{"compound": "CdMgSi2Sb4", "space_group": "I-4, tetragonal", "method": "PBEsol", "bulk modulus [GPa]": 49}
{"compound": "Au2InZn3 intermetallic", "space_group": "P-4m2, tetragonal", "method": "PBEsol", "elastic constant C11 [GPa]": 114.6, "elastic constant C12 [GPa]": 75.67, "elastic constant C13 [GPa]": 85.23, "elastic constant C33 [GPa]": 102.5, "elastic constant C44 [GPa]": -1.50, "Drude plasma energy (mean over directions) [eV]": 7.983}
{"compound": "yttrium indium nitride YInN2", "space_group": "I41/amd, tetragonal", "method": "LDA", "remark": "without LO-TO splitting", "top optical phonon [cm-1]": 508}
{"compound": "VIr2Zn intermetallic", "space_group": "P4/mmm, tetragonal", "system": "at p = 2 GPa", "method": "HSE06", "calculated band gap [eV]": 0.00}
{"compound": "rubidium sodium barium fluoride Rb2NaBaF6", "space_group": "Fm-3m, cubic", "method": "r2SCAN", "remark": "without LO-TO splitting", "top optical phonon [cm-1]": 381}
{"compound": "germanium ditelluride (GeTe2)", "space_group": "P-3m1, trigonal", "method": "rVV10", "remark": "doubtful", "mean Fermi velocity [10⁵ m/s]": 9.223}
{"compound": "copper scandium aluminum oxide CuScAl4O8", "space_group": "R3m, rhombohedral", "method": "SevenNet-0 (machine-learned potential)", "bulk modulus [GPa]": 192}
{"compound": "SnHgCu2Se2Te2", "space_group": "Fmm2, orthorhombic", "method": "r2SCAN", "density of states within about 0.2 eV of the Fermi level [states/eV per atom]": 0.083}
{"compound": "Mg7Se2Te5", "space_group": "R3m, rhombohedral", "system": "applied [11-20]–[0001] shear of +3.6%", "method": "PBEsol", "energy relative to the unstrained cell [meV/atom]": 1.321, "shear stress [GPa]": 0.378}
{"compound": "sodium thallium aluminum fluoride NaTl2AlF6", "space_group": "Fm-3m, cubic", "method": "mBJ", "remark": "doubtful", "hole mass (harmonic mean over directions) [m_e]": 2.165}
{"compound": "zinc peroxide (ZnO2)", "space_group": "Pa-3, cubic", "system": "(001) biaxial strain, ε = -4.5%", "experiment": "ZnO2 (Pa-3): band gap = 4.6 eV (nanostructure, optical absorption)", "method": "r2SCAN", "calculated band gap [eV]": 2.72}
{"compound": "TiNiCuAl intermetallic", "space_group": "P63mc, hexagonal", "method": "r2SCAN", "density of states within about 0.2 eV of the Fermi level [states/eV per atom]": 0.543}
{"compound": "CdSnTeO6", "space_group": "P312", "method": "PBEsol", "volume [Å³/atom]": 12.9}
{"compound": "AlB2-type zirconium diboride", "experiment": "volume = 10.18 Å³/atom (diffraction)", "method": "PET-OMAD-S (machine-learned potential)", "volume [Å³/atom]": 10.1}
{"compound": "Ga2In2S3Te", "space_group": "P3m1, trigonal", "method": "LDA", "elastic constant C33 [GPa]": 40.07, "elastic constant C44 [GPa]": 9.63, "Poisson's ratio (Hill average)": 0.269}
{"compound": "yttrium scandium oxide YScO4", "space_group": "Cm, monoclinic", "system": "(010) biaxial strain, ε = +2%", "method": "MACE-MPA-0 (machine-learned potential)", "energy relative to the unstrained cell [meV/atom]": 6.180, "mean in-plane stress, positive in tension [GPa]": 4.175}